According to DFT-r2SCAN, WMnIr6 [P-6m2] (remark: metallic, and in good metals electrons carry most of the heat) has a Pugh ratio (K/G) of 1.88, a speed of sound (longitudinal) of 5.30 km s⁻¹, a shear-wave speed c<sub>s</sub> of 2.96 km s⁻¹, a mean sound speed of 3.29 km s⁻¹, a Debye temperature θ<sub>D</sub> of 405 K and a minimum lattice thermal conductivity κ<sub>min</sub> of 1.1 W/m-K.
At the DFT-r2SCAN level, ordered ScMg<sub>0.75</sub>Zn<sub>0.25</sub> [P4/mmm] (remark: metallic, and in good metals electrons carry most of the heat) shows a Pugh ratio (K/G) of 1.79, a speed of sound (longitudinal) of 5.74 km s⁻¹, a shear-wave speed c<sub>s</sub> of 3.25 km s⁻¹, a mean sound speed of 3.61 km s⁻¹, a Debye temperature θ<sub>D</sub> of 384 K and a minimum lattice thermal conductivity κ<sub>min</sub> of 0.87 W/m-K.
According to DFT-r2SCAN, NbPd<sub>2</sub>Au [Pmmn] (remark: metallic, and in good metals electrons carry most of the heat) has a Pugh ratio (K/G) of 2.92, a speed of sound (longitudinal) of 4.79 km s⁻¹, a shear-wave speed c<sub>s</sub> of 2.32 km s⁻¹, a mean sound speed of 2.61 km s⁻¹, a Debye temperature θ<sub>D</sub> of 309 K and a minimum lattice thermal conductivity κ<sub>min</sub> of 0.83 W/m-K.
At the DFT-r2SCAN level, orthorhombic BaSi<sub>2</sub>O<sub>5</sub> shows a Pugh ratio (K/G) of 1.60, a speed of sound (longitudinal) of 5.32 km s⁻¹, a shear-wave speed c<sub>s</sub> of 3.11 km s⁻¹, a mean sound speed of 3.45 km s⁻¹, a Debye temperature θ<sub>D</sub> of 415 K and a minimum lattice thermal conductivity κ<sub>min</sub> of 1.1 W/m-K.
At the DFT-r2SCAN level, CsCl-type SmCd [Pm-3m] (remark: metallic, and in good metals electrons carry most of the heat) shows a Pugh ratio (K/G) of 2.53, a speed of sound (longitudinal) of 3.28 km s⁻¹, a shear-wave speed c<sub>s</sub> of 1.67 km s⁻¹, a mean sound speed of 1.87 km s⁻¹, a Debye temperature θ<sub>D</sub> of 185 K and a minimum lattice thermal conductivity κ<sub>min</sub> of 0.41 W/m-K.
At the DFT-r2SCAN level, Pd<sub>3</sub>Cu<sub>3</sub>Au<sub>2</sub> [Pmmm] (remark: metallic, and in good metals electrons carry most of the heat) shows a Pugh ratio (K/G) of 3.59, a speed of sound (longitudinal) of 4.20 km s⁻¹, a shear-wave speed c<sub>s</sub> of 1.89 km s⁻¹, a mean sound speed of 2.13 km s⁻¹, a Debye temperature θ<sub>D</sub> of 261 K and a minimum lattice thermal conductivity κ<sub>min</sub> of 0.75 W/m-K.
At the DFT-r2SCAN level, Ba<sub>2</sub>In<sub>3</sub>Al<sub>4</sub>Sn [P-4m2] (remark: metallic, and in good metals electrons carry most of the heat) shows a Pugh ratio (K/G) of 1.71, a speed of sound (longitudinal) of 4.02 km s⁻¹, a shear-wave speed c<sub>s</sub> of 2.31 km s⁻¹, a mean sound speed of 2.56 km s⁻¹, a Debye temperature θ<sub>D</sub> of 254 K and a minimum lattice thermal conductivity κ<sub>min</sub> of 0.53 W/m-K.
At the DFT-r2SCAN level, TaNb<sub>2</sub>Se<sub>4</sub> [C2/m] (remark: metallic, and in good metals electrons carry most of the heat) shows a Pugh ratio (K/G) of 1.60, a speed of sound (longitudinal) of 4.62 km s⁻¹, a shear-wave speed c<sub>s</sub> of 2.70 km s⁻¹, a mean sound speed of 2.99 km s⁻¹, a Debye temperature θ<sub>D</sub> of 328 K and a minimum lattice thermal conductivity κ<sub>min</sub> of 0.75 W/m-K.
At the DFT-r2SCAN level, FeNiB [Ima2] (remark: metallic, and in good metals electrons carry most of the heat) shows a Pugh ratio (K/G) of 2.35, a speed of sound (longitudinal) of 7.11 km s⁻¹, a shear-wave speed c<sub>s</sub> of 3.70 km s⁻¹, a mean sound speed of 4.14 km s⁻¹, a Debye temperature θ<sub>D</sub> of 595 K and a minimum lattice thermal conductivity κ<sub>min</sub> of 1.9 W/m-K.
According to r²SCAN+U, FeWO<sub>3</sub>F<sub>2</sub> [Cmcm] has a Pugh ratio (K/G) of 2.12, a speed of sound (longitudinal) of 5.28 km s⁻¹, a shear-wave speed c<sub>s</sub> of 2.84 km s⁻¹, a mean sound speed of 3.17 km s⁻¹, a Debye temperature θ<sub>D</sub> of 402 K and a minimum lattice thermal conductivity κ<sub>min</sub> of 1.1 W/m-K.
According to r²SCAN+rVV10, CrTi<sub>3</sub>S<sub>8</sub> [R-3m] (remark: metallic, and in good metals electrons carry most of the heat) has a Pugh ratio (K/G) of 2.25, a speed of sound (longitudinal) of 4.37 km s⁻¹, a shear-wave speed c<sub>s</sub> of 2.31 km s⁻¹, a mean sound speed of 2.58 km s⁻¹, a Debye temperature θ<sub>D</sub> of 286 K and a minimum lattice thermal conductivity κ<sub>min</sub> of 0.69 W/m-K.
At the r²SCAN+rVV10 level, AgZr<sub>4</sub>Se<sub>8</sub> [R-3m] (remark: metallic, and in good metals electrons carry most of the heat) shows a Pugh ratio (K/G) of 2.21, a speed of sound (longitudinal) of 3.48 km s⁻¹, a shear-wave speed c<sub>s</sub> of 1.85 km s⁻¹, a mean sound speed of 2.06 km s⁻¹, a Debye temperature θ<sub>D</sub> of 209 K and a minimum lattice thermal conductivity κ<sub>min</sub> of 0.46 W/m-K.
According to DFT-r2SCAN, MoRh2B4 [Immm] (remark: metallic, and in good metals electrons carry most of the heat) has a Pugh ratio (K/G) of 2.15, a speed of sound (longitudinal) of 7.64 km s⁻¹, a shear-wave speed c<sub>s</sub> of 4.09 km s⁻¹, a mean sound speed of 4.57 km s⁻¹, a Debye temperature θ<sub>D</sub> of 648 K and a minimum lattice thermal conductivity κ<sub>min</sub> of 2.0 W/m-K.
At the r²SCAN+rVV10 level, CaRe<sub>3</sub>(OH)<sub>3</sub>S<sub>4</sub>·3H<sub>2</sub>O [P-3] shows a Pugh ratio (K/G) of 2.54, a speed of sound (longitudinal) of 3.62 km s⁻¹, a shear-wave speed c<sub>s</sub> of 1.84 km s⁻¹, a mean sound speed of 2.06 km s⁻¹, a Debye temperature θ<sub>D</sub> of 268 K and a minimum lattice thermal conductivity κ<sub>min</sub> of 0.78 W/m-K.
At the DFT-r2SCAN level, Sc<sub>8</sub>CS<sub>4</sub> [R-3m] (remark: metallic, and in good metals electrons carry most of the heat) shows a Pugh ratio (K/G) of 1.60, a speed of sound (longitudinal) of 6.87 km s⁻¹, a shear-wave speed c<sub>s</sub> of 4.01 km s⁻¹, a mean sound speed of 4.45 km s⁻¹, a Debye temperature θ<sub>D</sub> of 496 K and a minimum lattice thermal conductivity κ<sub>min</sub> of 1.2 W/m-K.
At the DFT-r2SCAN level, Ba<sub>5</sub>Pt<sub>2</sub>In [I4/mcm] (remark: metallic, and in good metals electrons carry most of the heat) shows a Pugh ratio (K/G) of 2.59, a speed of sound (longitudinal) of 2.48 km s⁻¹, a shear-wave speed c<sub>s</sub> of 1.25 km s⁻¹, a mean sound speed of 1.40 km s⁻¹, a Debye temperature θ<sub>D</sub> of 125 K and a minimum lattice thermal conductivity κ<sub>min</sub> of 0.25 W/m-K.
In the lab, NaCu3Ru4O12 (Im-3) shows a Debye temperature of 529 K (polycrystal, calorimetric, T³ term of the heat capacity). According to DFT-r2SCAN, A-site-ordered perovskite NaCu<sub>3</sub>Ru<sub>4</sub>O<sub>12</sub> (remark: metallic, and in good metals electrons carry most of the heat) has a Pugh ratio (K/G) of 2.27, a speed of sound (longitudinal) of 7.50 km s⁻¹, a shear-wave speed c<sub>s</sub> of 3.95 km s⁻¹, a mean sound speed of 4.42 km s⁻¹, a Debye temperature θ<sub>D</sub> of 610 K and a minimum lattice thermal conductivity κ<sub>min</sub> of 1.8 W/m-K.
At the r²SCAN+rVV10 level, Ge<sub>2</sub>Sb<sub>2</sub>S<sub>5</sub> [P-3m1] shows a Pugh ratio (K/G) of 1.55, a speed of sound (longitudinal) of 3.51 km s⁻¹, a shear-wave speed c<sub>s</sub> of 2.07 km s⁻¹, a mean sound speed of 2.29 km s⁻¹, a Debye temperature θ<sub>D</sub> of 241 K and a minimum lattice thermal conductivity κ<sub>min</sub> of 0.53 W/m-K.
At the DFT-r2SCAN level, ZrPd<sub>5</sub>Al<sub>4</sub> [P4/mmm] (remark: metallic, and in good metals electrons carry most of the heat) shows a Pugh ratio (K/G) of 3.04, a speed of sound (longitudinal) of 5.41 km s⁻¹, a shear-wave speed c<sub>s</sub> of 2.59 km s⁻¹, a mean sound speed of 2.91 km s⁻¹, a Debye temperature θ<sub>D</sub> of 351 K and a minimum lattice thermal conductivity κ<sub>min</sub> of 0.97 W/m-K.
At the r²SCAN+U level, ZnNiP<sub>2</sub>O<sub>7</sub> [P-1] shows a Pugh ratio (K/G) of 2.27, a speed of sound (longitudinal) of 6.76 km s⁻¹, a shear-wave speed c<sub>s</sub> of 3.56 km s⁻¹, a mean sound speed of 3.99 km s⁻¹, a Debye temperature θ<sub>D</sub> of 536 K and a minimum lattice thermal conductivity κ<sub>min</sub> of 1.6 W/m-K.
At the DFT-r2SCAN level, Rb<sub>4</sub>(O<sub>2</sub>)<sub>3</sub> [Fdd2] (remark: metallic, and in good metals electrons carry most of the heat) shows a Pugh ratio (K/G) of 3.06, a speed of sound (longitudinal) of 3.24 km s⁻¹, a shear-wave speed c<sub>s</sub> of 1.54 km s⁻¹, a mean sound speed of 1.74 km s⁻¹, a Debye temperature θ<sub>D</sub> of 191 K and a minimum lattice thermal conductivity κ<sub>min</sub> of 0.48 W/m-K.
According to DFT-r2SCAN, BaMnRhAs<sub>2</sub> [I-4m2] (remark: metallic, and in good metals electrons carry most of the heat) has a Pugh ratio (K/G) of 2.06, a speed of sound (longitudinal) of 3.98 km s⁻¹, a shear-wave speed c<sub>s</sub> of 2.16 km s⁻¹, a mean sound speed of 2.41 km s⁻¹, a Debye temperature θ<sub>D</sub> of 257 K and a minimum lattice thermal conductivity κ<sub>min</sub> of 0.59 W/m-K.
At the DFT-r2SCAN level, HfTaSb [I4/mmm] (remark: metallic, and in good metals electrons carry most of the heat) shows a Pugh ratio (K/G) of 3.40, a speed of sound (longitudinal) of 3.92 km s⁻¹, a shear-wave speed c<sub>s</sub> of 1.80 km s⁻¹, a mean sound speed of 2.03 km s⁻¹, a Debye temperature θ<sub>D</sub> of 220 K and a minimum lattice thermal conductivity κ<sub>min</sub> of 0.55 W/m-K.
According to DFT-r2SCAN, VMnCoIr [Pmmm] (remark: metallic, and in good metals electrons carry most of the heat) has a Pugh ratio (K/G) of 2.08, a speed of sound (longitudinal) of 5.63 km s⁻¹, a shear-wave speed c<sub>s</sub> of 3.05 km s⁻¹, a mean sound speed of 3.40 km s⁻¹, a Debye temperature θ<sub>D</sub> of 430 K and a minimum lattice thermal conductivity κ<sub>min</sub> of 1.2 W/m-K.